{"compound": "triclinic NbTe2IBr", "space_group": "P-1", "method": "rVV10", "average volume per atom [Å^3/atom]": 31.4}
{"compound": "tetragonal Co2PdPt5", "space_group": "I4/mmm", "system": "-1.2% strain applied along the [001] axis", "method": "HISS", "average volume per atom [Å^3/atom]": 14.6}
{"compound": "hexagonal SiC", "space_group": "P-6m2", "method": "vdW-DF3-opt1", "average volume per atom [Å^3/atom]": 13.6, "experimental value": "SiC (R3m): volume 10.35 Å³/atom (diffraction)"}
{"compound": "rhombohedral Zr2InN", "space_group": "R-3m", "method": "r2SCAN-L", "average volume per atom [Å^3/atom]": 17.6}